| Compound | Symmetry | Case | experimental value | Functional | Remark | Cell volume per atom [Å³ per atom] |
|---|---|---|---|---|---|---|
| Nb4WCN4 | P-6m2 | - | - | r²SCAN-L | - | 11 |
| Mg2Hg3Se3Te2 | R3m | - | - | PBEsol+D3(BJ) | - | 30 |
| SiSe$_{2}$ | C222 | - | SiSe2 (Ibam): volume = 28.28 Å³/atom (diffraction) | PET-OMat-S+D3(BJ) (machine-learned potential) | - | 24 |
| Y$_{3}$Co$_{2}$Zn | P4/mmm | - | - | MACE-MPA-0 (machine-learned potential) | - | 20 |
| half-Heusler CoNbSb | F-43m | - | - | DFT (PBEsol) | - | 17 |
| Ge3Si5 | P-4m2 | - | - | Tersoff (force field) | - | 21 |
| SrAgO$_{2}$ | P4/mmm | uniaxial strain ε = +1.6% along [001] | - | BEEF-vdW | - | 16 |
| NaGaSi | P63/mmc | - | - | SevenNet-l3i5 (machine-learned potential) | - | 23 |
| YNi$_{4}$Ga | Cmmm | - | - | HISS | - | 14 |
| Pb$_{4}$GeSn$_{3}$ | Cm | - | - | vdW-DF2 | - | 43 |
| Sr4BaS5 | I4/mmm | - | - | WC | - | 28 |
| RuMoCN | Amm2 | - | - | hybrid DFT (HSE06) | - | 10 |
| Mg$_{2}$AlGa$_{3}$O$_{8}$ | Cm | - | - | hybrid DFT (HSE06) | - | 9 |
| Ba$_{2}$ScVO$_{6}$ | Fm$\bar{3}$m | - | - | DFT (PBEsol) | - | 13 |
| Ti$_{3}$SnC | Pm$\bar{3}$m | - | - | GAM | - | 15 |
| NaTlSe2S | Cm | - | - | PET-OMAD-S (machine-learned potential) | doubtful: it relaxed to a cell whose proportions differ from the given one's by over 8% | 26 |